{"formula": "FeAu6HgBi4Sb12", "sg": "No. 148", "xc": "r2SCAN meta-GGA", "compression modulus [GPa]": 71}
{"formula": "Sc3BO2", "sg": "P63/mmc", "xc": "r2SCAN meta-GGA", "compression modulus [GPa]": 156}
{"formula": "Ir3AsP", "sg": "No. 139", "xc": "r2SCAN meta-GGA", "compression modulus [GPa]": 128}
{"formula": "CoPt", "sg": "No. 194", "xc": "r2SCAN meta-GGA", "compression modulus [GPa]": 230}
{"formula": "CuReO4 (copper(I) perrhenate)", "sg": "No. 63", "xc": "r²SCAN+U+rVV10", "compression modulus [GPa]": 40, "experiment": "CuReO4 (I41cd): bulk modulus 26 GPa (295 K, synchrotron X-ray diffraction in a diamond anvil cell with helium)"}
{"formula": "Ti3Ru5B2", "sg": "No. 127", "xc": "r2SCAN meta-GGA", "compression modulus [GPa]": 259}
{"formula": "InSbSe3", "sg": "No. 62", "xc": "r²SCAN+rVV10", "compression modulus [GPa]": 30}
{"formula": "TaNi2", "sg": "No. 139", "xc": "GGA-PBEsol", "compression modulus [GPa]": 237}
{"formula": "K2Zn5Te6", "sg": "No. 115", "xc": "r²SCAN+rVV10", "compression modulus [GPa]": 40}
{"formula": "WC-type vanadium mononitride", "xc": "DFT-LDA", "compression modulus [GPa]": 386, "experiment": "VN (B1, Fm-3m): bulk modulus 268 GPa (film on MgO substrate)"}
{"formula": "CuAlS2 (copper aluminum sulfide)", "sg": "No. 33", "xc": "r²SCAN+rVV10", "compression modulus [GPa]": 90, "experiment": "CuAlS2 (chalcopyrite, I-42d): bulk modulus 94 GPa"}
{"formula": "V3Ni2Si", "sg": "No. 227", "xc": "GGA-PBEsol", "compression modulus [GPa]": 207}